Simulation summary

* rock salt ZrN [Fm-3m, no. 225]: PBE electronic density of states near the Fermi level (within about 0.2 eV) 0.340 states/eV per atom, ⟨vF⟩ 10.01 10⁵ m/s
* Sr2NbTiO6 [P4/mmm, no. 123], uniaxial [001] strain of -2%: r2SCAN+SOC electronic density of states near the Fermi level (within about 0.2 eV) 0.209 states/eV per atom
* MnRuPt2Ni4 [Pmm2]: PBE electronic density of states near the Fermi level (within about 0.2 eV) 1.231 states/eV per atom, spin polarization near EF -4.34 %, largest local spin magnetic moment μ_spin 3.628 μ_B
* RuNiCuAl3 [Amm2, no. 38]: SCAN electronic density of states near the Fermi level (within about 0.2 eV) 0.390 states/eV per atom
* ordered W0.5Mo0.5N [P-6m2, no. 187]: PBEsol electronic density of states near the Fermi level (within about 0.2 eV) 0.541 states/eV per atom, ⟨vF⟩ 6.212 10⁵ m/s
* Na3In [Fm-3m]: PBEsol electronic density of states near the Fermi level (within about 0.2 eV) 0.570 states/eV per atom, ⟨vF⟩ 6.376 10⁵ m/s
* NaTi2CAs [P4mm, no. 99], uniaxial [100] strain of -3.6%: WC (remark: doubtful) electronic density of states near the Fermi level (within about 0.2 eV) 0.498 states/eV per atom
* CaBe2Ge2-type SrPd2Sb2, at the lattice parameters of LaPd2Sb2: PBE electronic density of states near the Fermi level (within about 0.2 eV) 0.469 states/eV per atom
* TiHf2Si6 [C222]: LDA electronic density of states near the Fermi level (within about 0.2 eV) 0.377 states/eV per atom
* PtNi3SiGe3 [Pm, no. 6], (001)-plane biaxial strain: -1.2%: PBEsol electronic density of states near the Fermi level (within about 0.2 eV) 0.348 states/eV per atom, E(ε) − E(0) 3.174 meV atom⁻¹, average in-plane normal stress (+ tensile, − compressive) -2.972 GPa
* AlB2-type VB2 [P6/mmm]: PBEsol electronic density of states near the Fermi level (within about 0.2 eV) 0.394 states/eV per atom, ⟨vF⟩ 5.032 10⁵ m/s
* Zn2Ge2C3 [R3m, no. 160]: PBEsol electronic density of states near the Fermi level (within about 0.2 eV) 0.162 states/eV per atom
* MoAg [P2_1/m, no. 11]: PW91 electronic density of states near the Fermi level (within about 0.2 eV) 0.537 states/eV per atom
* TaRhCo2 [P4/mmm, no. 123]: r2SCAN electronic density of states near the Fermi level (within about 0.2 eV) 0.650 states/eV per atom, ⟨vF⟩ 3.559 10⁵ m/s
* OsSi [Pm-3m]: PBEsol (remark: doubtful) electronic density of states near the Fermi level (within about 0.2 eV) 0.147 states/eV per atom
* ScAlGeO [R-3m, no. 166]: LAK electronic density of states near the Fermi level (within about 0.2 eV) 0.100 states/eV per atom
* CdSnSe2 [P4mm], on the lattice of CdSnS2: rev-vdW-DF2 electronic density of states near the Fermi level (within about 0.2 eV) 0.316 states/eV per atom, ⟨vF⟩ 4.185 10⁵ m/s
* RuRh [Cmmm, no. 65]: LAK (remark: doubtful: a missing or small moment may come from starting with too little spin, or none) electronic density of states near the Fermi level (within about 0.2 eV) 1.513 states/eV per atom, ⟨vF⟩ 4.449 10⁵ m/s
* NaScRu2O6 [I-42m, no. 121]: optB86b-vdW electronic density of states near the Fermi level (within about 0.2 eV) 0.630 states/eV per atom
* HfIrSi [P-62m, no. 189]: PBEsol electronic density of states near the Fermi level (within about 0.2 eV) 0.465 states/eV per atom, polycrystalline shear modulus in the Voigt-Reuss-Hill approximation 118.8 GPa, Young's modulus (Voigt–Reuss–Hill average) 304.6 GPa, single-crystal elastic constant C11 409.7 GPa, single-crystal elastic constant C12 153.4 GPa, single-crystal elastic constant C13 152.6 GPa
* ThCr2Si2-type LaCo2Si2: PBE electronic density of states near the Fermi level (within about 0.2 eV) 0.799 states/eV per atom, orientationally averaged unscreened plasma frequency 3.869 eV, in-plane Drude plasma frequency 3.159 eV, intraband plasma frequency ωp (E ∥ c) 4.996 eV, bulk resistivity × MFP, directional mean 13.75 10⁻¹⁶ Ω m², ρλ figure of merit for basal-plane transport 18.21 10⁻¹⁶ Ω m²
* Au2O2Se [I4/mmm], on the lattice of Bi2O2Se: PBEsol (remark: doubtful) electronic density of states near the Fermi level (within about 0.2 eV) 0.597 states/eV per atom
* C15 SrIr2: PW91 electronic density of states near the Fermi level (within about 0.2 eV) 1.099 states/eV per atom
* La2Sn [P6_3/mmc, no. 194]: PBEsol+SOC electronic density of states near the Fermi level (within about 0.2 eV) 1.741 states/eV per atom
* WNbC2 [P4/mmm]: r2SCAN electronic density of states near the Fermi level (within about 0.2 eV) 0.400 states/eV per atom, ⟨vF⟩ 8.177 10⁵ m/s, polycrystalline shear modulus in the Voigt-Reuss-Hill approximation 199.1 GPa, Young's modulus (Voigt–Reuss–Hill average) 502.2 GPa, single-crystal elastic constant C11 585.7 GPa, single-crystal elastic constant C12 297.3 GPa
* Al3NPSb [P3m1, no. 156], uniaxial [11-20] strain of -1.5%: LDA electronic density of states near the Fermi level (within about 0.2 eV) 0.243 states/eV per atom, E(ε) − E(0) 0.785 meV atom⁻¹, σ (uniaxial, tension positive) -1.016 GPa
* ReMoO6 [P4mm, no. 99], uniaxial [100] strain of +3%: LDA electronic density of states near the Fermi level (within about 0.2 eV) 0.161 states/eV per atom
* ZrSi4Ge5 [I-4m2, no. 119]: PBE electronic density of states near the Fermi level (within about 0.2 eV) 0.263 states/eV per atom
* rock-salt YSe [Fm-3m]: PBEsol electronic density of states near the Fermi level (within about 0.2 eV) 0.495 states/eV per atom, ⟨vF⟩ 8.501 10⁵ m/s, melting temperature Tm 2264 K; vs expt.: melting point = 2390 K (polycrystal, visual polythermal analysis)
* Ga3N2As [P3m1, no. 156]: PBE electronic density of states near the Fermi level (within about 0.2 eV) 0.128 states/eV per atom, orientationally averaged unscreened plasma frequency 2.697 eV, in-plane Drude plasma frequency 3.062 eV, intraband plasma frequency ωp (E ∥ c) 1.754 eV, bulk resistivity × MFP, directional mean 44.87 10⁻¹⁶ Ω m², ρλ figure of merit for basal-plane transport 35.86 10⁻¹⁶ Ω m²
* HfCoNiSi2 [I-4m2, no. 119], (001)-plane biaxial strain: -1.6%: r2SCAN electronic density of states near the Fermi level (within about 0.2 eV) 0.662 states/eV per atom, E(ε) − E(0) 6.265 meV atom⁻¹, average in-plane normal stress (+ tensile, − compressive) -4.923 GPa
* NbWS3Se [P3m1, no. 156]: rev-vdW-DF2 (remark: doubtful: the average over energy may be far from the value at the Fermi level itself, and can even change the other way) electronic density of states near the Fermi level (within about 0.2 eV) 0.454 states/eV per atom